Calculations on Cr₂MnSb₃ (P-3m1) with LDA (VWN) yield a DOS near EF (about ±0.4 eV) of 0.739 states/eV per atom, a spin polarization around the Fermi energy of 1.07 % and a max. atomic spin moment ms of 2.666 Bohr magnetons.

Calculations on ZrTi₂NbSi₈ (Pm) (-1% uniaxial strain parallel to [100]) with DFT-r2SCAN yield a DOS near EF (about ±0.4 eV) of 0.321 states/eV per atom, a strain energy per atom of 1.020 meV atom⁻¹ and a uniaxial tensile stress (negative in compression) of -2.226 GPa.

With DFT-r2SCAN, we obtain for GdSn3 (P4/mmm) a DOS near EF (about ±0.4 eV) of 0.490 states/eV per atom and a max. atomic spin moment ms of 6.832 Bohr magnetons.

Calculations on Mn2FeCo3Ni6 (Pmm2) (+0.8% biaxial strain in the (001) plane) with DFT-PBE yield a DOS near EF (about ±0.4 eV) of 1.078 states/eV per atom, a spin polarization around the Fermi energy of -19.81 %, a max. atomic spin moment ms of 3.084 Bohr magnetons, a strain energy per atom of 0.938 meV atom⁻¹ and a mean in-plane stress σ∥ (positive = tensile) of 1.789 GPa.

Calculations on MnGa₄ (Im-3m) with DFT-PBEsol (remark: doubtful) yield a DOS near EF (about ±0.4 eV) of 0.373 states/eV per atom.

Calculations on L10 PdFe (spin-restricted) with DFT (LDA) yield a DOS near EF (about ±0.4 eV) of 2.175 states/eV per atom.

With SCAN, we obtain for Y166 (P6/mmm) (-1.2% uniaxial strain parallel to [0001]) a DOS near EF (about ±0.4 eV) of 0.714 states/eV per atom, a spin polarization around the Fermi energy of -34.00 % and a max. atomic spin moment ms of 3.139 Bohr magnetons. When unstrained YMn6Sn6 (P6/mmm) is measured, the ordered moment is 2.15 μB (for Mn, roughly, at 2 K, by neutron diffraction).

Calculations on Pt₆Au₅Zn (P-6m2) with PW91 yield a DOS near EF (about ±0.4 eV) of 0.511 states/eV per atom.

With LAK, we obtain for Ni₈Ge₃Si (Pmm2) a DOS near EF (about ±0.4 eV) of 0.530 states/eV per atom.

Calculations on Ru₄CoNiAl₆ (Cmmm) (ε_biax = +2% in the (001) plane) with DFT (LDA) (remark: doubtful) yield a DOS near EF (about ±0.4 eV) of 0.550 states/eV per atom and a max. atomic spin moment ms of 0.001 Bohr magnetons.

With DFT-PBEsol, we obtain for PtSn₃P₂ (P1) (ε_biax = -0.8% in the (001) plane) a DOS near EF (about ±0.4 eV) of 0.174 states/eV per atom, a strain energy per atom of 1.264 meV atom⁻¹ and a mean in-plane stress σ∥ (positive = tensile) of -1.157 GPa.

Calculations on Hf2TaNi2Si3 (Cm) (-0.8% biaxial strain in the (001) plane) with TPSS yield a DOS near EF (about ±0.4 eV) of 0.428 states/eV per atom.

With DFT-PBEsol, we obtain for Cr3Hf2ZrN6 (Amm2) (at 12 GPa) a DOS near EF (about ±0.4 eV) of 0.338 states/eV per atom, a spin polarization around the Fermi energy of 2.74 % and a max. atomic spin moment ms of 2.444 Bohr magnetons.

With DFT (LDA), we obtain for Ti₂Ni₂GeSi (P2₁/m) (ε_biax = -1% in the (010) plane) (remark: doubtful: the average over energy may be far from the value at the Fermi level itself, and can even change the other way) a DOS near EF (about ±0.4 eV) of 0.509 states/eV per atom.

With DFT (LDA), we obtain for manganese tetraboride (Immm) (AFM, alternating (110) planes) a DOS near EF (about ±0.4 eV) of 0.307 states/eV per atom and a max. atomic spin moment ms of 0.000 Bohr magnetons.

Calculations on Pd₈Pb₃Si (P-6m2) with DFT-PBEsol yield a DOS near EF (about ±0.4 eV) of 0.463 states/eV per atom.

Calculations on CrTaC₂ (R-3m) (spin-restricted) with DFT (LDA) (remark: doubtful) yield a DOS near EF (about ±0.4 eV) of 0.741 states/eV per atom.

With DFT-r2SCAN, we obtain for Pt₂NiAg₂Cu₇ (Pmmm) (ε_biax = -3.6% in the (001) plane) a DOS near EF (about ±0.4 eV) of 0.414 states/eV per atom.

With DFT-PBEsol, we obtain for WMo₂SnSe₈ (P-6m2) (in the WMo₂VSe₈ lattice) a DOS near EF (about ±0.4 eV) of 0.192 states/eV per atom.

With DFT-PBEsol, we obtain for cobalt ferrite (Fd-3m) (external pressure of 20 GPa) a DOS near EF (about ±0.4 eV) of 0.772 states/eV per atom, a spin polarization around the Fermi energy of -85.29 % and a max. atomic spin moment ms of 2.075 Bohr magnetons.

With DFT-PBE, we obtain for Pd₂TeSe₃ (P2₁) (-1% uniaxial strain parallel to [001]) a DOS near EF (about ±0.4 eV) of 0.562 states/eV per atom.

With DFT-PBE, we obtain for TaCrN₂ (P-6) a DOS near EF (about ±0.4 eV) of 0.432 states/eV per atom and a spin polarization around the Fermi energy of 58.47 %.

With DFT-PBEsol, we obtain for NaSnS₂ (P4/mmm) a DOS near EF (about ±0.4 eV) of 0.258 states/eV per atom and a total energy with respect to the R-3m-ordered phase of 48.26 meV atom⁻¹.

With RPBE, we obtain for Co5Pd3Ga2Ge2 (Pmm2) (at 4.5 GPa) a DOS near EF (about ±0.4 eV) of 0.950 states/eV per atom, a spin polarization around the Fermi energy of -40.62 % and a max. atomic spin moment ms of 1.098 Bohr magnetons.